Formula; Symmetry; Case; Functional; Result; experiment
ordered In0.625Al0.375P0.125Sb0.875; Pmm2; -; PET-OMAD-S (machine-learned potential); Debye temperature ΘD from the average sound velocity 218.3 K; -
Pd9CuSn2; P4/mmm; -; SevenNet-0 (machine-learned potential); cell volume per atom 16.0 A^3/atom; -
Cu; Fm-3m; -; PBEsol; "average DOS within approximately ±0.2 eV of the Fermi level 0.296 states/eV per atom; avg. Fermi velocity vF 10.98 10⁵ m/s; arithmetic mean of the Voigt and Reuss shear moduli 58.93 GPa; E_VRH 158.1 GPa; elastic constant C11 206.1 GPa; elastic constant C12 146.0 GPa"; shear modulus 48 GPa (fcc), Young's modulus 117 GPa (hard temper), C11 168 GPa (fcc, single crystal, 298 K), C12 121.4 GPa (A1, single crystal, 298 K, adiabatic)
FeSbTe; P21/c; -; HSE06; calculated band gap 0.81 eV; -
NbSn4S8Se2; P3m1; strained +4.5% in shear between [11-20] and [0001]; HSE06; calculated band gap 0.00 eV; -
Bi3SbSe3; P21/m; -; PET-OMAD-S (machine-learned potential); lowest optical phonon frequency at Γ (imaginary shown as negative) 16.53 1/cm; -
La2CuAu3Sb4; P-4m2; -; PBEsol; cell volume per atom 24.0 A^3/atom; -
ZrNbC2; P-3m1; -; r2SCAN+SOC; formation energy -0.88 eV/atom; -
Rb2SiH5F; I4mm; -; r2SCAN; formation energy -0.79 eV/atom; -
SiI3At; Pmn21; at a pressure of 4 GPa; rev-vdW-DF2; CBM effective mass 0.47 m_e; -
Hf2TiCrN4; Imma; ordering with Imma symmetry, 62% of pairs unlike; MACE-MPA-0 (machine-learned potential); formation energy -1.41 eV/atom; -
sphalerite-type cadmium selenide; -; ε_biax = +1.6% in the (110) plane; PET-OMAD-S (machine-learned potential); cell volume per atom 28.6 A^3/atom; unstrained CdSe (P63mc): volume 28.05 Å³/atom (diffraction)